First-principles data

Calculations on LaZnAuAg (R3m) with DFT-PBEsol (remark: without LO-TO splitting) yield a highest optical phonon frequency at Γ of 160 cm-1.
Calculations on magnesium sesquicarbide (Mg2C3) (C2/m) (+2.4% uniaxial strain along [001]) with DFT (r2SCAN) (remark: without LO-TO splitting) yield a highest optical phonon frequency at Γ of 1729 cm-1.
With r2SCAN+D3(BJ), we obtain for InSbSe3 (Cmc21) (remark: without LO-TO splitting) a highest optical phonon frequency at Γ of 226 cm-1.
Experimentally, unstrained WSe2 (P63/mmc) has a highest zone-centre phonon of 310 cm⁻¹ (resonant Raman scattering). Calculations on 2H-WSe2 (P63/mmc) (+2.25% shear strain between [1-100] and [11-20]) with DFT (LDA) (remark: without LO-TO splitting) yield a highest optical phonon frequency at Γ of 309 cm-1.
With SevenNet-0 (machine-learned potential), we obtain for BeHgGeTe4 (I-4) (remark: without LO-TO splitting) a highest optical phonon frequency at Γ of 410 cm-1.
With DFT-PBEsol, we obtain for TiPdNiGa (F-43m) (remark: without LO-TO splitting) a highest optical phonon frequency at Γ of 227 cm-1.
Calculations on Pb3SnSTe3 (R3m) (+2% uniaxial strain along [0001]) with PET-OMAD-S (machine-learned potential) (remark: without LO-TO splitting) yield a highest optical phonon frequency at Γ of 183 cm-1.
With PET-OMat-S (machine-learned potential), we obtain for WRh2 (Immm) (on the lattice of WCo2) (remark: without LO-TO splitting) a highest optical phonon frequency at Γ of 312 cm-1.
With DFT-PBEsol, we obtain for Mo3Ir2Cu3 (Amm2) (remark: without LO-TO splitting) a highest optical phonon frequency at Γ of 241 cm-1.
Calculations on GdIr2Ga2 (I4/mmm) (+1% uniaxial strain along [001]) with DFT (r2SCAN) (remark: without LO-TO splitting) yield a highest optical phonon frequency at Γ of 255 cm-1.
With DFT (r2SCAN), we obtain for SrMgZn2Ge2 (P-3m1) (-0.8% biaxial strain in the (0001) plane) (remark: without LO-TO splitting) a highest optical phonon frequency at Γ of 235 cm-1.
Calculations on bismuth trisulfide (Bi2S3) (P21/m) with PET-OMat-S (machine-learned potential) (remark: without LO-TO splitting) yield a highest optical phonon frequency at Γ of 254 cm-1.
Calculations on La2Co2Al (Immm) with HISS (remark: without LO-TO splitting) yield a highest optical phonon frequency at Γ of 299 cm-1.
When MgSiO3 (R-3) is measured, the highest zone-centre phonon is 802 cm⁻¹ (powder, 293 K, Raman spectroscopy). Calculations on magnesium metasilicate (MgSiO3) (R3c) with PET-OMat-S (machine-learned potential) (remark: without LO-TO splitting) yield a highest optical phonon frequency at Γ of 813 cm-1.
When AlN (F-43m) is measured, the highest zone-centre phonon is 646 cm⁻¹ (film, infrared spectroscopic ellipsometry). Calculations on rock-salt aluminum nitride with DFT (r2SCAN) (remark: without LO-TO splitting) yield a highest optical phonon frequency at Γ of 467 cm-1.
Calculations on NbMoN (P4/nmm) (+2% biaxial strain in the (001) plane) with hybrid DFT (HSE06) (remark: without LO-TO splitting) yield a highest optical phonon frequency at Γ of 617 cm-1.
Calculations on AlGaSe2 (Cm) with rVV10 (remark: without LO-TO splitting) yield a highest optical phonon frequency at Γ of 389 cm-1.
Calculations on HgZn4Se2Te3 (R3m) (+2.4% uniaxial strain along [11-20]) with DFT (r2SCAN) (remark: without LO-TO splitting) yield a highest optical phonon frequency at Γ of 218 cm-1.
With hybrid DFT (HSE06), we obtain for C11b Ti2Pd (remark: without LO-TO splitting) a highest optical phonon frequency at Γ of 327 cm-1.
Calculations on Sn4ZnTe5 (I4) with PET-OMat-S (machine-learned potential) (remark: without LO-TO splitting) yield a highest optical phonon frequency at Γ of 139 cm-1.
Calculations on CsCl-type rhodium aluminide (-1% biaxial strain in the (110) plane) with CHGNet 0.3.0 (machine-learned potential) (remark: without LO-TO splitting) yield a highest optical phonon frequency at Γ of 189 cm-1.
Calculations on LaHg3Al (I4mm) with hybrid DFT (HSE06) (remark: without LO-TO splitting) yield a highest optical phonon frequency at Γ of 299 cm-1.
With GFN1-xTB (tight binding), we obtain for InGa3As4 (Pmm2) (-0.5% biaxial strain in the (010) plane) (remark: without LO-TO splitting) a highest optical phonon frequency at Γ of 248 cm-1.
Calculations on Sr3Ta2O8 (R-3m) with DFT (r2SCAN) (remark: without LO-TO splitting) yield a highest optical phonon frequency at Γ of 902 cm-1.